Simulation summary

r²SCAN+rVV10 run on IrSb (P63/mmc) finished: computed VBM–CBM gap = 0.00 eV
HSE06 hybrid DFT run on double perovskite Sr2AlTaO6 (Fm-3m) finished: computed VBM–CBM gap = 5.23 eV
r²SCAN+rVV10 run on CaGaGeH (P3m1) finished: computed VBM–CBM gap = 0.67 eV
r2SCAN meta-GGA run on 4H-silver (P6_3/mmc) finished: computed VBM–CBM gap = 0.00 eV; vs measured: Ag (Fm-3m): band gap = 0 eV (a metal, no gap)
HSE06 hybrid DFT run on Cu2CdSiSe4 (I-42m) finished: computed VBM–CBM gap = 1.55 eV
TASK run on silver(III) oxide (Ag2O3) (Fdd2) finished: computed VBM–CBM gap = 0.80 eV
DD-r²SCANH with spin-orbit coupling run on MgCd2ZnTe4 (magnesium cadmium zinc telluride) (I-4) finished: computed VBM–CBM gap = 2.23 eV
r2SCAN meta-GGA run on Sc2RuIn intermetallic (Fm-3m) finished: computed VBM–CBM gap = 0.00 eV
HSE06+D3 run on Al2BiP (aluminum bismuth phosphide) (I-42d) finished: computed VBM–CBM gap = 1.41 eV
HSE06 hybrid DFT run on weberite-type La3TaO7 finished: computed VBM–CBM gap = 5.03 eV; vs measured: band gap = 4.6 eV (orthorhombic weberite)
PBE0 run on Na2CaP4O12 (P4/nbm) finished: computed VBM–CBM gap = 8.28 eV
HSE06 hybrid DFT run on InAsSe (Pnma) finished: computed VBM–CBM gap = 1.25 eV
r2SCAN meta-GGA run on BaPdGe (barium palladium germanide) (P2_13) finished: computed VBM–CBM gap = 0.00 eV
HSE06 hybrid DFT run on MgZn3O4 (Cm) finished: computed VBM–CBM gap = 3.08 eV; vs measured: MgZn3O4 (alloy, P63mc): band gap = 3.83 eV (film, optical absorption)
HSE06 hybrid DFT run on β-gallium oxyhydroxide finished: computed VBM–CBM gap = 5.20 eV; vs measured: GaO(OH) (α, Pnma): optical gap = 5.27 eV (direct allowed transition, sol-gel dip-coated film on quartz, UV-VIS absorption)
r2SCAN meta-GGA run on ScMg2Ge2 (P-3m1) finished: computed VBM–CBM gap = 0.00 eV
r²SCAN+rVV10 run on Cu2CdGeSe2S2 (C2) finished: computed VBM–CBM gap = 0.44 eV
PBE0 run on Ca3Al2O6 (R-3) finished: computed VBM–CBM gap = 5.65 eV
DD-RSH-CAM with spin-orbit coupling run on Y2ZrO5 (yttrium zirconium oxide) (Pnma) finished: computed VBM–CBM gap = 5.68 eV
HSE06 hybrid DFT run on CuGa3P2Se2 (Fmm2) finished: computed VBM–CBM gap = 1.27 eV
DD-r²SCANH with spin-orbit coupling run on CaZn2BeO4 (calcium zinc beryllium oxide) (I-42m) finished: computed VBM–CBM gap = 5.09 eV
HSE06 hybrid DFT run on wurtzite GaP (P63mc) finished: computed VBM–CBM gap = 2.20 eV; vs measured: GaP (P63mc): band gap = 2.19 eV (nanostructure, film, 10 K, photoluminescence excitation)
DD-r²SCANH with spin-orbit coupling run on Pb2OSe (C2/c) finished: computed VBM–CBM gap = 1.12 eV
HSE06 with spin-orbit coupling run on CuHg2AlSe4 (I-42m) finished: computed VBM–CBM gap = 0.78 eV